Computed values

Compound; Space group; System; Method; Remark; Result; experimental value
HfZrGe2O8; Cm; -; r2SCAN+rVV10; -; CBM effective mass 0.52 m_e; -
Ti5Si; P-62m; at 5 GPa; MVS; -; N(E) within ~0.2 eV of E_F 0.929 states/eV per atom; -
Na3Mn2BiO6; C2; biaxially strained by +0.75% in the (001) plane; mBJ; -; largest local magnetic moment (spin contribution) 3.571 Bohr magnetons; -
alpha-stannous selenide; -; shear strain of +2.4% between the [100] and [010] directions; rev-vdW-DF2; -; calculated smallest direct gap 0.694 eV; unstrained SnSe (Pnma): smallest direct gap 1.3 eV
Pt2PdFe9; P4/mmm; -; r2SCAN; -; net spin moment 2.26 μB/atom; -
C15 HfMo2; -; -; r2SCAN; -; volume 17.9 A^3/atom; volume 17.90 Å³/atom (diffraction)
RbCrS2; C2/c; -; PBEsol+DMFT; -; "largest paramagnetic-state d-shell local moment at long times 2.309 Bohr magnetons; max. d-shell μ_inst 2.862 Bohr magnetons"; -
barium zirconium oxide; Pm-3m; in the unit cell of BaNpO3; HISS; -; calculated smallest direct gap 5.463 eV; unstrained BaZrO3 (cubic perovskite, Pm-3m): smallest direct gap 4.89 eV (UV-visible transmittance)
GeSnTe4; Cmc21; -; r2SCAN+rVV10; -; N(E) within ~0.4 eV of E_F 0.335 states/eV per atom; -
CoAg4Ni3; Pm; -; PBEsol; doubtful; net spin moment 0.00 μB/atom; -
MgHg7S4Se4; P3m1; biaxially strained by +1.2% in the (11-20) plane; N12; -; "strain energy 1.559 meV atom⁻¹; mean in-plane stress (negative in compression) 0.863 GPa"; -
PbPdBN; P4/nmm; -; LDA; -; N(E) within ~0.2 eV of E_F 0.157 states/eV per atom; -
CuSn6Sb2; P-62m; -; r2SCAN; -; ΔE_f 0.20 eV/atom; -
Y3Tl; Pm-3m; -; HSE06; -; lowest zone-center optical phonon frequency (negative if imaginary) 79.47 cm⁻¹; -
Cs2Hg2Br2I3Cl; Pm; uniaxially strained by -1.6% along [001]; evGW0@r2SCAN; -; calculated bandgap 4.19 eV; -
Ti3Co4Ag; P3m1; -; rMS-RPBEl; -; net spin moment 0.72 μB/atom; -